DFT results

Q: What does DFT-HSE06 give for Na2CdGe2S6 [#9]?
A: The a-axis lattice constant is 7.444 Å, the unit cell dimension b is 12.718 Å, the c-axis lattice parameter is 11.690 Å and the β is 98.97 deg.

Task: estimate the B3LYP result for CaTe2O5 [#14].
Answer: total (electronic + ionic) dielectric constant 11.7
In the lab, CaTe2O5 (phase not stated) shows a static permittivity of 19.3 (ceramic, at 10 GHz).

Task: estimate the DFT (LDA) result for SmPO4 [#14].
Answer: high-frequency dielectric constant ε_∞ 3.59

Q: What does PBE+D3 give for spinel ZnCr2O4?
A: The isotropic modulus of rigidity is 62.7 GPa, the E_iso is 169 GPa, the ν_iso is 0.348, the elastic constant C11 is 254 GPa, the elastic constant C12 is 151 GPa and the elastic constant C13 is 151 GPa.

Task: estimate the BEEF-vdW result for γ-CuI [#216].
Answer: TO(Γ) frequency 107 cm⁻¹
Measurements on it find a zone-centre TO phonon of 134 cm⁻¹ (zincblende, 4 K).

Q: What does r2SCAN+rVV10 with independent particles and G0W0's gap, where absorption reaches 1 per μm give for rock-salt PbSe [Fm-3m] (on the r2SCAN+rVV10 structure)?
A: The theoretical optical energy gap is 1.04 eV.
Experiment gives it a band gap of 0.26 eV (halite, 298 K).

Q: What does PBEsol, harmonic, on the crystal relaxed again in that give for Cu3N [Pm-3m] (remark: without LO-TO splitting)?
A: The highest optical phonon frequency at Γ is 672 cm⁻¹.
Experimentally, Cu3N (cubic anti-ReO3, Pm-3m) has a highest zone-centre phonon of 629.1 cm⁻¹ (film, FTIR reflectivity and transmissivity).

Task: estimate the rev-vdW-DF2 result for Hf2Au [#139].
Answer: average volume per atom 20.1 Å^3/atom
In the lab, Hf2Au (I4/mmm) shows a volume of 20.19 Å³/atom (diffraction).

Q: What does DFT-PBEsol give for rock-salt EuS (remark: the same as without the splitting, since it is a metal in PBEsol)?
A: The highest zone-center phonon frequency with LO-TO splitting is 221 cm⁻¹.
Experimentally, EuS (Fm-3m) has a zone-centre LO phonon of 266 cm⁻¹ (300 K).

Q: What does DFT-HSE06 give for orthorhombic CoP?
A: The isotropic modulus of rigidity is 124 GPa, the E_iso is 309 GPa, the ν_iso is 0.247, the elastic constant C11 is 398 GPa, the elastic constant C12 is 111 GPa and the elastic constant C13 is 83.8 GPa.

Task: estimate the PBE+D3 result for GdFeO3-type YTiO3.
Answer: spin magnetic moment of Ti 0.62 μ_B
As measured, YTiO3 (Pnma) has an ordered moment of 0.753 μB (for Ti, the component along the 7.6 Å axis, at 2 K, by neutron diffraction, on a powder).

Task: estimate the r2SCAN+rVV10 result for B33 HfPt [#63].
Answer: average volume per atom 18.4 Å^3/atom
Experiment gives HfPt (Pm-3m) a volume of 16.85 Å³/atom (diffraction).

Task: estimate the DFT-PBEsol result for Rb4Ge(P2S6)2 [C2/c].
Answer: theoretical smallest direct band-gap energy E_g,dir 2.13 eV

Q: What does BEEF-vdW give for rock-salt TiN (remark: the same as its TO mode, since it is a metal in this method)?
A: The ν_LO(Γ) is 504 cm⁻¹.

Task: estimate the PBE+D3 result for claudetite (As2O3).
Answer: theoretical smallest direct band-gap energy E_g,dir 3.90 eV
In the lab, it shows a band gap of 4.0 eV (monoclinic).

Task: estimate the G₀W₀@r2SCAN, plus r2SCAN's shift by spin-orbit coupling result for Ba3Zr2S7 [#136] (cell and ions relaxed in r2SCAN+rVV10).
Answer: theoretical smallest direct band-gap energy E_g,dir 1.97 eV
When Ba3Zr2S7 (P42/mnm) is measured, the band gap is 1.28 eV (single crystal, 295 K, photoluminescence peak).

Q: What does DFT-r2SCAN give for ZnTe [#216]?
A: The a-axis lattice constant is 6.124 Å.
Experimentally, ZnTe (F-43m) has a = 6.104 Å (300 K).

Q: What does r2SCAN+D4 give for Li2WO3(TeO3) [#14]?
A: The average volume per atom is 12.0 Å^3/atom.
When it is measured, the volume is 12.21 Å³/atom (293 K, diffraction).

Q: What does AM05 give for paraelectric SbSI [#62]?
A: The theoretical band gap is 1.58 eV.
When it is measured, the optical gap is 1.95 eV (paraelectric, 300 K, optical absorption edge).

Q: What does SCAN give for NdN [Fm-3m]?
A: The ΔE_f is -1.60 eV per atom.
In the lab, NdN (Fm-3m) shows a formation enthalpy of -327 kJ/mol (rock salt).

Q: What does DFT-PBEsol give for Ca2ZnSi2O7 [#113] (remark: of the electrons alone, at long wavelengths)?
A: The index of refraction (n) is 1.76 and the n_max − n_min is 0.0105.
Experiment gives Ca2ZnSi2O7 (P-421m) a refractive index of 1.6618 (at 589 nm, least principal value).

Q: What does r2SCAN+D4 give for gamma-Ni2SiO4?
A: The average volume per atom is 9.2 Å^3/atom.
As measured, Ni2SiO4 (Fd-3m) has a volume of 9.30 Å³/atom (296 K, diffraction).

Q: What does B3LYP give for trigonal Se (remark: it relaxed far from the starting structure)?
A: The a-axis lattice constant is 5.389 Å and the c-axis lattice parameter is 4.958 Å.
In experiments on Se (P3221), a = 4.364, c = 4.959 Å (trigonal A8, 298 K).

Task: estimate the DFT-HSE06 result for cubic Na2S.
Answer: ΔE_f -1.17 eV per atom
In experiments on it, the formation enthalpy is -364.8 kJ/mol (298 K).